{"formula": "AuLiMn", "sg": "I4mm", "case": "at the lattice parameters of MnAuAg", "xc": "LDA", "D(E) averaged from about 0.2 eV below to about 0.2 eV above E_F [states/eV per atom]": 0.408, "mean magnitude of the group velocity on the Fermi surface [10⁵ m/s]": 5.439, "spin polarization near the Fermi level [%]": -26.52, "largest single-site spin moment (m_max) [Bohr magnetons]": 3.674}
{"formula": "bcc gold", "xc": "PBEsol", "D(E) averaged from about 0.2 eV below to about 0.2 eV above E_F [states/eV per atom]": 0.278, "mean magnitude of the group velocity on the Fermi surface [10⁵ m/s]": 14.06}
{"formula": "Cu3O5Sr2", "sg": "Immm", "case": "under biaxial strain of -2.25% in the (001) plane", "xc": "r2SCAN", "D(E) averaged from about 0.2 eV below to about 0.2 eV above E_F [states/eV per atom]": 0.350, "average in-plane stress (σ_xx + σ_yy)/2 (tensile > 0) [GPa]": -5.478}
{"formula": "Ti6RuGa2", "sg": "P-62m", "xc": "PBEsol", "D(E) averaged from about 0.2 eV below to about 0.2 eV above E_F [states/eV per atom]": 1.193}
{"formula": "As2Ga2Se3Te3", "sg": "P2/m", "case": "at the lattice parameters of Ga2Sb2Se3Te3", "xc": "r2SCAN", "D(E) averaged from about 0.2 eV below to about 0.2 eV above E_F [states/eV per atom]": 0.393}
{"formula": "Hf4Mo", "sg": "C2/m", "xc": "r2SCAN+SOC", "D(E) averaged from about 0.2 eV below to about 0.2 eV above E_F [states/eV per atom]": 0.984}
{"formula": "CN3Nb2Ta2", "sg": "Cm", "case": "-3% uniaxial strain parallel to [100]", "xc": "HSE06", "D(E) averaged from about 0.2 eV below to about 0.2 eV above E_F [states/eV per atom]": 0.248}
{"formula": "GaRe2Ta", "sg": "P4/mmm", "xc": "PBEsol", "D(E) averaged from about 0.2 eV below to about 0.2 eV above E_F [states/eV per atom]": 0.779, "mean magnitude of the group velocity on the Fermi surface [10⁵ m/s]": 4.548}
{"formula": "B8 beryllium telluride", "case": "under 20 GPa", "xc": "r2SCAN", "D(E) averaged from about 0.2 eV below to about 0.2 eV above E_F [states/eV per atom]": 0.145}
{"formula": "B6Hf2Nb", "sg": "P6/mmm", "xc": "WC", "D(E) averaged from about 0.2 eV below to about 0.2 eV above E_F [states/eV per atom]": 0.204}
{"formula": "Al3CoNi2Ru2", "sg": "R3m", "case": "+2% uniaxial strain parallel to [1-100]", "xc": "PBEsol", "D(E) averaged from about 0.2 eV below to about 0.2 eV above E_F [states/eV per atom]": 0.773, "spin polarization near the Fermi level [%]": -47.71, "largest single-site spin moment (m_max) [Bohr magnetons]": 1.685, "energy difference ΔE with respect to the unstrained lattice [meV/atom]": 3.201, "σ (uniaxial, tension positive) [GPa]": 4.006}
{"formula": "Cu2Ni", "sg": "P-3m1", "xc": "r2SCAN", "D(E) averaged from about 0.2 eV below to about 0.2 eV above E_F [states/eV per atom]": 0.564, "mean magnitude of the group velocity on the Fermi surface [10⁵ m/s]": 5.012}
{"formula": "CuMoRuW", "sg": "Pmm2", "xc": "LDA+SOC", "D(E) averaged from about 0.2 eV below to about 0.2 eV above E_F [states/eV per atom]": 0.764, "mean magnitude of the group velocity on the Fermi surface [10⁵ m/s]": 3.790}
{"formula": "Ag7Cu", "sg": "Fm-3m", "xc": "vdW-DF3-opt1", "D(E) averaged from about 0.2 eV below to about 0.2 eV above E_F [states/eV per atom]": 0.279}
{"formula": "Hg2Mg2SnTe5", "sg": "R3m", "xc": "r2SCAN", "D(E) averaged from about 0.2 eV below to about 0.2 eV above E_F [states/eV per atom]": 0.170}
{"formula": "B20 PtAl", "sg": "P213", "case": "+1% uniaxial strain along [110]", "xc": "vdW-DF3-opt1", "D(E) averaged from about 0.2 eV below to about 0.2 eV above E_F [states/eV per atom]": 0.214}
{"formula": "Pd2Ti", "sg": "I4/mmm", "case": "+1.5% uniaxial strain parallel to [100]", "xc": "PBEsol", "D(E) averaged from about 0.2 eV below to about 0.2 eV above E_F [states/eV per atom]": 0.644, "mean magnitude of the group velocity on the Fermi surface [10⁵ m/s]": 3.444, "energy difference ΔE with respect to the unstrained lattice [meV/atom]": -2.291, "σ (uniaxial, tension positive) [GPa]": -2.209}
{"formula": "B4N2PSb", "sg": "Cm", "case": "under biaxial strain of -3% in the (100) plane", "xc": "rev-vdW-DF2", "D(E) averaged from about 0.2 eV below to about 0.2 eV above E_F [states/eV per atom]": 0.100, "average in-plane stress (σ_xx + σ_yy)/2 (tensile > 0) [GPa]": -12.07}
{"formula": "P2TaTi3", "sg": "I4mm", "xc": "LDA", "remark": "doubtful: the average over energy may be far from the value at the Fermi level itself, and can even change the other way", "D(E) averaged from about 0.2 eV below to about 0.2 eV above E_F [states/eV per atom]": 0.614}
{"formula": "AgBiCu", "sg": "I4/mmm", "case": "-2.4% uniaxial strain parallel to [100]", "xc": "PBEsol", "D(E) averaged from about 0.2 eV below to about 0.2 eV above E_F [states/eV per atom]": 0.397, "energy difference ΔE with respect to the unstrained lattice [meV/atom]": 2.269, "σ (uniaxial, tension positive) [GPa]": -1.604}
{"formula": "Pb2TeSe", "sg": "P4/mmm", "xc": "r2SCAN", "D(E) averaged from about 0.2 eV below to about 0.2 eV above E_F [states/eV per atom]": 0.624}
{"formula": "Al4FeIr2", "sg": "I4/mmm", "xc": "HSE06", "D(E) averaged from about 0.2 eV below to about 0.2 eV above E_F [states/eV per atom]": 0.180}
{"formula": "Ba2MnO6Te", "sg": "P4/mmm", "xc": "HSE06", "D(E) averaged from about 0.2 eV below to about 0.2 eV above E_F [states/eV per atom]": 0.088, "spin polarization near the Fermi level [%]": 41.73, "largest single-site spin moment (m_max) [Bohr magnetons]": 3.874, "measured": "Ba2MnO6Te (Fm-3m): ordered moment 4.34 μB (for Mn, 2.1 K, neutron powder diffraction)"}
{"formula": "FeMn2Si2", "sg": "Immm", "xc": "PBEsol", "D(E) averaged from about 0.2 eV below to about 0.2 eV above E_F [states/eV per atom]": 0.748, "spin polarization near the Fermi level [%]": -17.71, "Voigt–Reuss–Hill shear modulus [GPa]": 81.26, "polycrystalline Young's modulus (Hill) [GPa]": 209.9, "largest single-site spin moment (m_max) [Bohr magnetons]": 2.347, "Hill-averaged Poisson ratio": 0.291}
{"formula": "Sr2Ag2PSb", "sg": "P-6m2", "case": "at 0.5 GPa", "xc": "r2SCAN", "D(E) averaged from about 0.2 eV below to about 0.2 eV above E_F [states/eV per atom]": 0.012}
{"formula": "Al3CoNi2", "sg": "P4/mmm", "case": "at the lattice parameters of CoNi2Ga3", "xc": "OFR2", "D(E) averaged from about 0.2 eV below to about 0.2 eV above E_F [states/eV per atom]": 0.437}
{"formula": "In3La2Pd4Si", "sg": "P-4m2", "xc": "PBEsol", "remark": "doubtful", "D(E) averaged from about 0.2 eV below to about 0.2 eV above E_F [states/eV per atom]": 0.603}
{"formula": "PdPtV6", "sg": "Pm-3", "xc": "r2SCAN", "D(E) averaged from about 0.2 eV below to about 0.2 eV above E_F [states/eV per atom]": 1.410}
{"formula": "La3Se4", "sg": "R-3m", "xc": "rVV10", "D(E) averaged from about 0.2 eV below to about 0.2 eV above E_F [states/eV per atom]": 0.365, "Voigt–Reuss–Hill shear modulus [GPa]": 12.93, "polycrystalline Young's modulus (Hill) [GPa]": 34.54, "elastic tensor component C11 [GPa]": 72.84, "elastic tensor component C12 [GPa]": 26.28, "elastic tensor component C13 [GPa]": 22.41}
{"formula": "HgSnSTe", "sg": "P21/m", "xc": "PBEsol", "D(E) averaged from about 0.2 eV below to about 0.2 eV above E_F [states/eV per atom]": 0.284}
{"formula": "AgPd2Zn", "sg": "Fm-3m", "xc": "PBEsol", "D(E) averaged from about 0.2 eV below to about 0.2 eV above E_F [states/eV per atom]": 0.202}
{"formula": "CdSe (cadmium selenide)", "sg": "Fm-3m", "xc": "MS-B86bl", "remark": "doubtful: the average over energy may be far from the value at the Fermi level itself, and can even change the other way", "D(E) averaged from about 0.2 eV below to about 0.2 eV above E_F [states/eV per atom]": 0.272}